{"compound": "HfWO5", "space_group": "Pm, monoclinic", "method": "DFT (r2SCAN)", "remark": "doubtful: the average over energy may be far from the value at the Fermi level itself, and can even change the other way", "DOS near EF (about ±0.4 eV) [states/eV per atom]": 0.005}
{"compound": "PdSeS", "space_group": "Pca21, orthorhombic", "system": "(100) surface, 5.8 Å film", "method": "hybrid DFT (HSE06)", "calculated lowest direct bandgap [eV]": 1.590, "expt.": "bulk PdSeS (alloy, Pbca): band gap = 0.65 eV"}
{"compound": "Rb2LiInCl6", "space_group": "R-3m", "method": "DFT (r2SCAN)", "average volume per atom [Å³ per atom]": 26.6}
{"compound": "Sr2CN2Cl2", "space_group": "C2/m", "method": "PET-OMat-S (machine-learned potential)", "formation energy [eV per atom]": -1.72}
{"compound": "Ni2AgSn", "space_group": "Fm-3m, cubic", "system": "Cu atom occupying a Ni lattice site (Cu_Ni), 1 in 16", "method": "DFT (LDA)", "DOS near EF (about ±0.4 eV) [states/eV per atom]": 0.574}
{"compound": "Ta2NbCN2", "space_group": "Amm2, orthorhombic", "system": "(010) surface, 13.8 Å film", "method": "DFT (PBEsol)", "DOS near EF (about ±0.2 eV) [states/eV per atom]": 0.407}
{"compound": "ordered Cd0.5Zn0.5Te", "space_group": "P3m1, trigonal", "method": "hybrid DFT (HSE06)", "calculated lowest direct bandgap [eV]": 1.701}
{"compound": "ZrTiN", "space_group": "Pmn21, orthorhombic", "system": "(100) surface, 4.7 Å film", "method": "DFT (PBE)", "DOS near EF (about ±0.2 eV) [states/eV per atom]": 0.985}
{"compound": "rock-salt ZnO", "space_group": "Fm-3m", "system": "H substituting for O, 12.5% H", "method": "DFT (PBEsol)", "lattice parameter a [Å]": 4.285, "average nearest-neighbor distance at the 6-coordinate dopant site [Å]": 2.152, "relative change in mean atomic volume [%]": 1.387}
{"compound": "ordered Hg0.5Zn0.5S", "space_group": "P63mc, hexagonal", "system": "(10-10) surface, 6.8 Å film", "method": "hybrid DFT (HSE06)", "calculated lowest direct bandgap [eV]": 1.936}
{"compound": "Be3MgO4", "space_group": "I-42m, tetragonal", "system": "Ga atom occupying a Mg lattice site (Ga_Mg), 1 in 8", "method": "DFT (PBE)", "net spin magnetization integrated over the cell [μB]": 0.996, "maximum site-projected spin moment [μB]": 0.129}
{"compound": "Mg2CdHg2S5", "space_group": "I-4m2", "system": "(100) surface, 8.2 Å film", "method": "PBE+D3", "remark": "doubtful: the cells may differ in a second way, such as a distortion that only some of them made, so their differences needn't come from the stated change", "surface formation energy [J/m^2]": 0.62}